Compound	Method	Volume [Å³/atom]	experiment
ilmenite sodium metabismuthate	vdW-DF2	15.5	volume = 14.31 Å³/atom (diffraction)